Calculated properties

With PBE+MBD, we obtain for AsF5 [P63/mmc] (scheme: MBD, parts: molecules) an atomic volume (PBE+MBD) of 16.13 Å³/atom and a PBE+MBD lattice energy of 29.3 kJ mol⁻¹. In experiments on it, the volume is 15.42 Å³/atom (diffraction).